First-principles data

compound, space group, system, functional, remark, result, measured
ordered Mg₀.₂Zn₀.₈O, Immm, -, GGA-PBEsol, doubtful, direction-averaged hole mass m_h (harmonic mean) 1.015 m_0, -
ordered Ga₀.₆Al₀.₄Sb, C2, "(100) slab, 4.8 Å slab", GGA-PBEsol, -, γ_surf 0.82 J m⁻², -
Y₂SnC, P6₃/mmc, "(101̄0) slab, 15.5 Å slab", vdW-DF3-opt1, -, "near-Fermi-level density of states (DOS, window half-width ≈ 0.2 eV) 0.441 states/eV per atom", -
ordered Sn₀.₆Ge₀.₄Se₂, P3̄m1, "point defect Pb_Sn (site 2 of 2), 1-in-9 replacement", r2SCAN+rVV10, doubtful: it includes the strain energy of another functional's geometry, energy of substitution 1.48 eV, -
VCr₅Pd₂, P4̄m2, -, GGA-PBEsol, -, density ρ 8.807 g/cm^3; ⟨d_NN⟩ 2.366 Å; unit-cell edge length a 4.615 Å; c lattice constant 4.637 Å; mean interatomic distance between vanadium and its 14 nearest neighbouring atoms 2.690 Å; mean interatomic distance between chromium and its 14 nearest neighbouring atoms 2.685 Å, -
ordered Cd₀.₂₅Zn₀.₇₅S, P4̄m2, "point defect Ga_Zn (site 1 of 2), 1-in-12 replacement", r2SCAN+D3(BJ)-ATM, -, calculated maximum gap around the Fermi energy 1.943 eV; calculated gap between the highest occupied and lowest unoccupied levels 0.000 eV, "Cd0.25Zn0.75S (alloy, P63mc): band gap 3.2 eV (film, optical absorption)"
Hf₃Ti₄N₇, R3̄m, "point defect C_N (site 1 of 4), 4.76% C-doped", HSE, -, "near-Fermi-level density of states (DOS, window half-width ≈ 0.4 eV) 0.274 states/eV per atom", -
Na₄SnSe₄, P4̄2₁c, "(001) slab, 10.9 Å slab", HSEsol, -, ionisation energy 6.30 eV, -